HSE06 run on BeAl2SiN4 in Pc, temperature: 300, grain: 20 finished: lattice thermal conductivity along the c axis at 300 K (BTE, HSE06) = 121.53 W/mK
r2SCAN run on triclinic LaN3V in P1, #1 finished: a-axis lattice thermal conductivity at 300 K (r2SCAN, phonon BTE) = 7.88 W/mK, lattice thermal conductivity along the b axis at 300 K (BTE, r2SCAN) = 6.28 W/mK, κL,c(300 K) from DFT (r2SCAN) + phonon BTE = 5.68 W/mK, phonon mean free path at 50% cumulative lattice thermal conductivity at 300 K (BTE, r2SCAN) = 46.2 nm, directionally averaged lattice thermal conductivity κl at 300 K for a monoisotopic composition (Peierls–Boltzmann equation, r2SCAN) = 6.86 W/mK, 4-phonon to total scattering rate ratio for heat-carrying modes (phonon BTE, r2SCAN, 300 K) = 4.9 %
r2SCAN run on calcite BLuO3 in R-3c, #167, temperature: 300, carriers: electrons, doping: 19 finished: input longitudinal modulus for the AMSET calculation = 250 GPa
r2SCAN+rVV10 run on monoclinic InS4Sb in P2/m, #10 finished: max. principal κL (300 K, BTE, r2SCAN) = 11.66 W/mK
r2SCAN run on chalcopyrite-type N2NaP finished: a-axis lattice thermal conductivity at 300 K (r2SCAN, phonon BTE) = 18.18 W/mK, lattice thermal conductivity along the b axis at 300 K (BTE, r2SCAN) = 18.18 W/mK, κL,c(300 K) from DFT (r2SCAN) + phonon BTE = 16.66 W/mK, phonon mean free path at 50% cumulative lattice thermal conductivity at 300 K (BTE, r2SCAN) = 67.4 nm, directionally averaged lattice thermal conductivity κl at 300 K for a monoisotopic composition (Peierls–Boltzmann equation, r2SCAN) = 17.68 W/mK, 4-phonon to total scattering rate ratio for heat-carrying modes (phonon BTE, r2SCAN, 300 K) = 8.3 %
the Boltzmann equation for a metal (r2SCAN, scaled by Ziman's formula, with PBEsol's spin-orbit correction) run on orthorhombic Au7Li2Pd3 in Fmmm, #69 finished: ρph(77 K) from Ziman's formula (r2SCAN, with any SOC correction) = 1.33 μΩ cm
AMSET without the carriers' screening of phonons (r2SCAN's bands fitted to HSE06's, with spin-orbit coupling) run on pyrite-type MgSe2 in Pa-3, temperature: 900, bands: hse06, carriers: holes, doping: 19 finished: p-type carrier mobility at 900 K computed with AMSET = 6 cm²/Vs, AMSET-calculated p-type mobility at 900 K along the axis with the second-highest mobility = 6 cm²/Vs, Fröhlich scattering fraction for holes in the impurity-free crystal at 900 K = 97 %, hole POP scattering rate at 900 K (undoped crystal) = 301.2 per ps, μh (p = 10¹⁹ cm⁻³, 900 K, AMSET) = 5 cm²/Vs, electrical conductivity σ computed with AMSET for 10¹⁹ cm⁻³ hole doping at 900 K = 9 S/cm
r2SCAN run on orthorhombic CuOTi3 in Cmcm, #63 finished: r2SCAN square-wire resistivity ρ (w = 8 nm, T = 300 K, any SOC correction included) = 53.2 μΩ cm, Drude relaxation time at 300 K (r2SCAN, with any spin-orbit correction) = 6.7 fs, ρph(77 K) from Ziman's formula (r2SCAN, with any SOC correction) = 13.38 μΩ cm, plasma frequency (r2SCAN, with any SOC correction) = 2.86 eV, d ln ρe-ph/dT at T = 300 K (r2SCAN, SOC-corrected where applicable) = 0.373 % per K, ratio of the largest to the smallest principal resistivity = 4.68
r2SCAN run on rhombohedral Hf3N4U in R-3m, #166 finished: Ep,mid/Ep,max of the three principal plasma energies = 0.93, flat-surface solar absorptance = 31 %, T_vis (daylight, 10 nm thick film) = 42 %, quasi-static Q_LSPR (−ε1/ε2) at 633 nm = 0.93, reflectance R at λ = 633 nm = 67 %, absolute reflectance anisotropy between polarizations at 633 nm = 6 points
r2SCAN run on tetragonal CdPPt5 in P4/mmm, #123 finished: Ep,mid/Ep,max of the three principal plasma energies = 1, flat-surface solar absorptance = 38 %, T_vis (daylight, 10 nm thick film) = 16 %, quasi-static Q_LSPR (−ε1/ε2) at 633 nm = 0.03, reflectance R at λ = 633 nm = 61 %, absolute reflectance anisotropy between polarizations at 633 nm = 0 points
r2SCAN run on orthorhombic Cd3Ho2Pt2 in Cmmm, #65 (remark: 4f moments left out) finished: total magnetic moment per atom = 0.00 Bohr magnetons per atom
r2SCAN+rVV10, with independent particles run on monoclinic AgHgO2 in P2_1/c, #14 finished: Im(ñ) of the film at 365 nm = 1.02, film RI at 365 nm = 2.08
HSE06 with spin-orbit coupling where it matters, averaged at 300 K, over all directions run on tetragonal Al3CuP2Se2 in P-4m2, #115 finished: average hole effective mass (HSE06) = 1.07 mₑ
Boltzmann equation in r2SCAN run on ScGaO3 in C2/m, temperature: 300 finished: average lattice thermal conductivity at 300 K (r2SCAN) = 22.08 W/mK, lowest directional κL at 300 K (r2SCAN, phonon BTE) = 15.75 W/mK, r2SCAN Boltzmann-transport lattice thermal conductivity anisotropy (highest/lowest direction) at 300 K = 2.06, average phonon broadening relative to mode frequency at 300 K from the BTE with the r2SCAN functional = 1.00 %, off-diagonal share of the lattice thermal conductivity at 300 K from r2SCAN Boltzmann transport = 1.32 %
r2SCAN+rVV10 run on Hg2SnSiAs4 in I-4 finished: calculated density = 6.80 g/cc, E_compound − E_competing phases = 31 meV/atom, energy of cohesion = 2.79 eV per atom, D(EF) = 0.00 per eV per atom
r2SCAN run on Sc5Si2Te2 in Cmcm finished: modulus of rigidity (G) = 40 GPa, Young's modulus E = 100 GPa
an independent-particle absorption spectrum (r2SCAN, shifted to HSE06's gap) run on cubic CdSe4Zn3 in P-43m, #215 finished: calculated blueshift of the optical absorption onset from the electronic band gap = 0.02 eV
r2SCAN run on B20 RhSi in P2_13, #198 finished: volume per atom = 12.8 Å³ per atom; vs experiment: RhSi (P21/c): volume = 13.04 Å³/atom (diffraction)
r2SCAN run on monoclinic AsAuO4 in C2/c, #15 finished: E_form = -0.79 eV per atom
r2SCAN run on Sc4Zn3Ga in R-3m finished: volume per atom = 18.5 Å³ per atom
r2SCAN+rVV10 run on CdAl4Sb4S in R3m finished: modulus of rigidity (G) = 29 GPa, Young's modulus E = 74 GPa
r2SCANh run on monoclinic As3Ca2Ge2P in C2, #5 finished: volume per atom = 24.9 Å³ per atom
strained cells' levels (r2SCAN, without spin-orbit coupling) run on orthorhombic Cu2Te4Tl2Zr in C222, #21 finished: electron deformation potential = 1.5 eV
r2SCAN run on tetragonal RuZr4(120) surface in I4/m, #87 finished: surface energy per unit area = 1.77 J/m^2